Calculated properties

In the lab, LaPtGe (I41md) shows a bulk modulus of 144 GPa (tetragonal, non-centrosymmetric ordered alpha-ThSi2 type, 300 K, high-pressure synchrotron powder XRD). With DFT (r2SCAN), we obtain for LaPtGe [I41md] a bulk modulus B<sub>0</sub> of 109 GPa. With r²SCAN+rVV10, we obtain for AcN [P6<sub>3</sub>mc] (temperature: 300, grain: 2) a κ<sub>ph</sub> ∥ c (300 K, BTE, r2SCAN) of 26.71 W m⁻¹ K⁻¹. Calculations on Mn2CoGe [Imm2] with DFT (r2SCAN) yield a G of 44 GPa and a modulus of elasticity in tension of 117 GPa. Measurements on CdF2 (Fm-3m) find a band gap of 8.0 eV (approximate). Calculations on fluorite CdF2 [Fm-3m] with DD-r²SCANH with spin-orbit coupling yield a calculated energy band gap of 7.8 eV. With MPB, on r²SCAN with the gap of HSE06, we obtain for Sc2W3O12 [Pbcn] a minimum wavelength for anomalous GVD in a waveguide of 730 nm. With DFT (r2SCAN), we obtain for the (10-12) surface plane of La<sub>2</sub>GdO<sub>3</sub> [P-3m1] a surface energy σ of 0.9 J/m². Calculations on CaCoC [P2<sub>1</sub>/c] with DFT (r2SCAN) yield a G of 45 GPa and a modulus of elasticity in tension of 119 GPa. With DFT (r2SCAN), we obtain for Ni<sub>5</sub>BeB<sub>2</sub> [I4/mcm] a mean atomic volume of 9 A^3/atom. Calculations on MgZn3Se4 [I-42m] with AMSET without the carriers' screening of phonons (r²SCAN's bands fitted to HSE06's, with spin-orbit coupling) yield an AMSET-calculated electron mobility μ<sub>e</sub> at 600 K of 114 cm²/(V s), an AMSET power factor at 600 K and optimal electron doping of 3.8 μW/(cm K²), a S (AMSET, n<sub>e</sub> = 10¹⁹ cm⁻³, T = 600 K) of -166 uV/K, a peak dimensionless figure of merit for electron carriers at 600 K with an assumed phonon thermal conductivity κ<sub>ph</sub> of 0.19, an AMSET electron mobility along the second-best axis at 600 K of 111 cm²/(V s) and a polar optical phonon scattering rate of electrons in the pure crystal at 600 K of 88.8 per ps. With r²SCAN, with HSE06's ε∞, we obtain for Gd<sub>3</sub>GaO<sub>6</sub> [Cmc2<sub>1</sub>] a highest phonon frequency at Γ with the non-analytical term correction of 679 cm-1. Calculations on Li<sub>2</sub>SnSeS<sub>2</sub> [Cmc2<sub>1</sub>] (temperature: 300, mass of: Li, mass: 107.9) with Boltzmann equation in r²SCAN+rVV10, with Li's mass set to 107.9 yield a wave-like tunneling fraction of the lattice thermal conductivity at 300 K from the Boltzmann transport equation in r2SCAN with the mass of one element altered of 5.00 %, a four-phonon contribution to the total scattering rate of heat-carrying phonons at 300 K with one element's mass modified (BTE, r2SCAN) of 15.0 %, a phonon MFP at 50% κ<sub>L</sub> accumulation at 300 K from the r2SCAN BTE with the atomic mass of one element modified of 65.4 nm, an a-axis lattice thermal conductivity κ<sub>lat</sub> at 300 K with mass substitution on one element (r2SCAN, phonon BTE) of 2.59 W m⁻¹ K⁻¹, a b-axis lattice thermal conductivity at 300 K (BTE, r2SCAN) with the atomic mass of one element changed of 2.60 W m⁻¹ K⁻¹ and a κ<sub>L</sub> along c at 300 K (r2SCAN BTE, mass of one atomic species changed) of 2.91 W m⁻¹ K⁻¹. Calculations on LaAu<sub>3</sub>Si<sub>2</sub> [Cmcm] with DFT (r2SCAN) yield a net spin moment of 0.0 Bohr magnetons per atom. Experimentally, ZnSnAs2 (I-42d) has a volume of 25.04 Å³/atom (diffraction). Calculations on chalcopyrite ZnSnAs<sub>2</sub> [I-42d] with r²SCAN+rVV10 yield a mean atomic volume of 25 A^3/atom. Calculations on Ho3OsO7 [C2221] with hybrid DFT (HSE06) (remark: 4f levels left out) yield a calculated minimum direct energy gap of 2.38 eV and a calculated electronic band gap E<sub>g</sub> with SOC included of 1.98 eV. With r²SCAN+rVV10, we obtain for KNbCl6 [C2/c] a net spin moment of 0.0 Bohr magnetons per atom. Calculations on MgHg<sub>2</sub>CdTe<sub>4</sub> [I-42m] with r²SCAN+rVV10 yield a calculated energy band gap of 0.7 eV. Measurements on TeF6 (phase not stated) find a density of 4 g/cm³ (82 K). Calculations on orthorhombic TeF<sub>6</sub> with r²SCAN+rVV10 yield a ρ of 4.17 g/cm^3, an E<sub>hull</sub> (compound itself excluded from the hull) of -575 meV per atom and an E<sub>coh</sub> of 3.34 eV/atom. Experiment gives FeGaO3 (R3c) a bulk modulus of 223 GPa (powder, synchrotron X-ray diffraction in a diamond anvil cell). With r²SCAN+U, we obtain for FeGaO3 [R-3] a bulk modulus B<sub>0</sub> of 225 GPa. Calculations on Ca<sub>2</sub>MgPd<sub>2</sub> [Immm] with DFT (r2SCAN) yield a formation energy per atom of -0.7 eV/atom. Calculations on In4PS3 [I4/mmm] with anisotropic Eliashberg theory in PBEsol yield a T<sub>c</sub> obtained by solving the anisotropic Eliashberg equations of 4.7 K. Calculations on Fe<sub>2</sub>BiO [I4<sub>1</sub>/amd] with DFT (r2SCAN) yield a principal plasma energy ratio ħω_p,mid/ħω_p,max of 1, a total solar absorptance of a smooth, flat surface of 41 %, a daylight transmittance at a film thickness of 200 nm of 0.00 %, a Q<sub>LSP</sub> (−ε′/ε″) at 555 nm of 0.11, a spectral reflectance at 555 nm of 57 % and a difference in %R between polarizations (λ = 555 nm) of 1 points. Calculations on Bi(TeO<sub>3</sub>)I [P2<sub>1</sub>/c] with r²SCAN+rVV10 yield a G of 16 GPa and a modulus of elasticity in tension of 41 GPa. Calculations on Hf<sub>5</sub>In [P4/mmm] with DFT (r2SCAN) yield a G of 58 GPa and a modulus of elasticity in tension of 148 GPa. With DFT (r2SCAN), we obtain for Ag<sub>5</sub>Al<sub>3</sub> [Amm2] a mean atomic volume of 16 A^3/atom.